Computed values

Calculations on AlB7N6P2 (Pm) (at 1 GPa) with PBE+D3(BJ) yield a volume of 11.3 Å³/atom. With PBE0, we obtain for YSc2AlN4 (No. 8) a computed band gap of 2.14 eV. With LDA, we obtain for Ta2VN3 (P-6) (-2.25% biaxial strain in the (0001) plane) a lattice constant a of 4.943 Å, a lattice constant c of 2.833 Å, a density of 12.60 g/cm³, a mean distance to the nearest neighbour of 2.013 Å, a shortest distance from V to its first shell of neighbours of 2.039 Å and a longest distance from V to its first shell of neighbours of 2.039 Å. Calculations on Sc3AlN4 (No. 47) with LDA yield a lowest optical phonon at the zone centre (negative if imaginary) of 130.3 cm⁻¹. With GFN1-xTB (tight binding), we obtain for HfGeSi4N8 (No. 6) a lowest optical phonon at the zone centre (negative if imaginary) of 53.37 cm⁻¹. With PET-MAD-S 1.6 (machine-learned potential), we obtain for In2B3N5 (No. 5) (remark: without LO-TO splitting) a highest zone-center phonon frequency of 1206 cm-1. Calculations on CoNi3Al4 (P4/mmm) with LDA yield a density of states within about 0.2 eV of the Fermi level of 0.470 states/eV per atom. Calculations on AlN (under 3 GPa) with HSE06+SOC yield a computed band gap of 5.52 eV. In the lab, AlN (2H, P63mc) at ambient pressure shows a band gap of 6.2 eV (300 K). With LDA, we obtain for CoNiSi4 (No. 166) ((10-10) biaxial strain, ε = +2%) a density of states within about 0.4 eV of the Fermi level of 0.223 states/eV per atom. Calculations on Mg2CdZnO4 (No. 8) with r2SCANh yield a computed smallest direct gap of 2.636 eV. Calculations on Sc2AlN3 (No. 12) with LDA yield a computed band gap of 0.15 eV. With MACE-MPA-0+D3(BJ) (machine-learned potential), we obtain for tetragonal perovskite PbTiO3 a lowest optical phonon at the zone centre (negative if imaginary) of 86.90 cm⁻¹. With PET-OMAD-S (machine-learned potential), we obtain for 10H-SiC (No. 156) (uniaxially strained by -1% along [1-100]) an energy relative to the unstrained cell of 1.428 meV/atom and a uniaxial stress, positive in tension of -4.431 GPa. With GGA-PBE, we obtain for Ni2InSb (No. 71) (under 2 GPa) a density of states within about 0.2 eV of the Fermi level of 0.550 states/eV per atom and a mean Fermi velocity of 4.710 10⁵ m/s. With GGA-PBE, we obtain for NiMnSb (No. 119) (remark: not the ground state) a density of states within about 0.4 eV of the Fermi level of 0.564 states/eV per atom and a largest spin moment on one atom of 3.746 μB. Measurements on NiMnSb (F-43m) find an ordered moment of 3.79 μB (for Mn, at 15 K, by polarised neutron scattering). Calculations on TiAl3-type VPd3 ((001) biaxial strain, ε = -2.4%) with MEAM (force field) yield an energy relative to the unstrained cell of 6.682 meV/atom and a mean in-plane stress, positive in tension of -3.190 GPa. Calculations on Cu2ZnSnO4 (No. 164) with rigid-ion Morse (force field) yield a volume of 13.2 Å³/atom. Calculations on AgAlSn2O6 (No. 123) with GGA-PBEsol (remark: doubtful) yield a density of states within about 0.2 eV of the Fermi level of 0.129 states/eV per atom. With MACE-MPA-0 (machine-learned potential), we obtain for Ir2Pd2GeSi (P3m1) (+0.5% biaxial strain in the (10-10) plane) a volume of 15.3 Å³/atom. With HSE06@PBE, we obtain for PbZrO3 (No. 99) a computed smallest direct gap of 3.743 eV. With r²SCAN, we obtain for SrCaZr2O6 (No. 123) a mean electron effective mass of 0.52 m_e. With PET-OMAD-S (machine-learned potential), we obtain for Cd2Sn4S3Se3 (P2/m) (+2% biaxial strain in the (100) plane) a volume of 24.1 Å³/atom. Calculations on FeCoB2 (No. 31) with MACE-MPA-0 (machine-learned potential) yield a volume of 7.7 Å³/atom. With MACE-MPA-0 (machine-learned potential), we obtain for LuGaSb (No. 74) (remark: doubtful: it relaxed to a cell whose proportions differ from the given one's by over 8%) a lowest optical phonon at the zone centre (negative if imaginary) of -79.42 cm⁻¹. Calculations on CuIn (No. 166) with GGA-PBE yield a formation energy of 0.24 eV/atom. With PET-OMat-S (machine-learned potential), we obtain for V2Se5 (No. 65) (remark: without LO-TO splitting) a highest zone-center phonon frequency of 242 cm-1. With SevenNet-l3i5 (machine-learned potential), we obtain for NaSnS2 (No. 123) a volume of 21.6 Å³/atom. With r²SCAN, we obtain for Y3In4N7 (No. 12) a mean distance from the In site to its 6 nearest neighbours of 2.374 Å. Calculations on C7Si (P3m1) with MACE-MPA-0+D3(BJ) (machine-learned potential) yield a volume of 6.8 Å³/atom. With PET-OMat-S (machine-learned potential), we obtain for ScPb2TaS6 (No. 225) a volume of 23.6 Å³/atom. Calculations on HfMoO5 (No. 6) ((001) biaxial strain, ε = -3%) with PET-OMat-S+D3(BJ) (machine-learned potential) yield an energy relative to the unstrained cell of 19.80 meV/atom and a mean in-plane stress, positive in tension of -7.843 GPa. Calculations on Fe7Co (No. 10) (uniaxially strained by -1% along [010]) with GGA-PBEsol yield a net magnetic moment of 2.20 μB/atom.